formula; symmetry; case; experiment; functional; remark; result
TaAl; P-6m2; -; -; PBE; -; lowest optical phonon frequency at Γ (imaginary shown as negative) 169.0 cm⁻¹
HfO4Sn; I41md; -; -; r2SCAN; -; calculated minimum direct energy gap 2.726 eV
NbO4Y; P-4m2; P = 10 GPa; -; PBEsol; -; directionally averaged hole effective mass (harmonic mean) 1.295 m₀
Cd2Zn2S3Se; P3m1; +0.5% biaxial strain in the (0001) plane; -; MACE-MPA-0 (machine-learned potential); without LO-TO splitting; highest phonon wavenumber at q = 0 (without LO–TO splitting) 303 cm⁻¹
NaCl-type HRb; -; -; -; PBE; -; directionally averaged hole effective mass (harmonic mean) 0.962 m₀
Ge2SbScTe5; P3m1; biaxially strained by +1% in the (0001) plane; -; LDA; -; calculated electronic band gap 0.38 eV
As3GaIn2; P3m1; biaxially strained by +1.5% in the (0001) plane; -; PBEsol; without LO-TO splitting; highest phonon wavenumber at q = 0 (without LO–TO splitting) 243 cm⁻¹
GaInO6Zn3; R3m; +1% [0001] uniaxial strain; unstrained GaInO6Zn3 (R-3m): electron mass 0.2 m_e (Seebeck coefficient against carrier density); PBE; doubtful: the differences between the cells may be largely numerical noise or rounding; electron band mass 0.17 m₀
HfMoS4; -; nanosheet; -; BLYP; -; density of states N(E) averaged over approximately EF ± 0.2 eV 0.551 states/eV per atom
H4Li2Pd; I4/mmm; -; -; LDA; without LO-TO splitting; highest phonon wavenumber at q = 0 (without LO–TO splitting) 1928 cm⁻¹
O2Sn; P6222; -; O2Sn (P42/mnm): electron mass 0.3 m_e (density-of-states); PBEsol; -; electron band mass 0.36 m₀
YTaO4; P21; +1.6% biaxial strain in the (001) plane; -; PBE; doubtful; directionally averaged hole effective mass (harmonic mean) 1.971 m₀
O6Pb2TaY; Amm2; +4.5% [010] uniaxial strain; -; PW91; -; calculated minimum direct energy gap 2.810 eV
ordered TaMoGe1.5Si2.5; Amm2; with the lattice vectors of V2Mo2Ge3Si5; -; PBE; -; density of states N(E) averaged over approximately EF ± 0.4 eV 0.269 states/eV per atom
ordered Ba0.5Sr0.5HfO3; P4/mmm; -1% [110] uniaxial strain; -; PBEsol; -; mean atomic volume 14.0 Å³ per atom
Ag3In4; Amm2; -; -; PBEsol; -; enthalpy of formation -0.01 eV/atom
AlRh; C2/m; -; AlRh (Pm-3m): formation enthalpy -212.7 kJ/mol (powder, direct synthesis calorimetry); PBEsol; doubtful: it includes the strain energy of another functional's geometry; enthalpy of formation -0.87 eV/atom
ordered NbSe1.5Te0.5; -; nanosheet, +2% in-plane biaxial strain; -; r2SCAN; -; density of states N(E) averaged over approximately EF ± 0.2 eV 0.774 states/eV per atom
ordered GaTe0.5Se0.25S0.25; P3m1; -; -; LDA; -; "isotropic shear modulus μ (Hill approximation) 16.86 GPa; Hill Young's modulus EH 42.91 GPa; elastic stiffness constant C11 88.15 GPa; elastic stiffness constant C12 26.65 GPa; elastic stiffness constant C13 15.45 GPa"
Br6CdCs2Pb; Fm-3m; -; -; PBEsol; -; mean atomic volume 36.5 Å³ per atom
AlLuO3; I4/mcm; -; -; PBEsol; -; mean atomic volume 9.7 Å³ per atom
alpha′-CoFe; -; -; ordered moment 3 μB (B2, for Fe, ordered alloy, approximate value, polarised neutron diffraction); r2SCAN; -; "density of states N(E) averaged over approximately EF ± 0.2 eV 0.362 states/eV per atom; Fermi-surface average of vF 5.727 10⁵ m/s; near-EF spin polarization -23.54 %; maximum site-projected spin moment 3.048 μ_B"
Rb2TiCl4Br2; Imm2; -; -; PBEsol; -; lowest optical phonon frequency at Γ (imaginary shown as negative) 36.21 cm⁻¹
AgMn3N; P-4m2; -; -; r2SCAN; -; net spin moment 0.00 μ_B/atom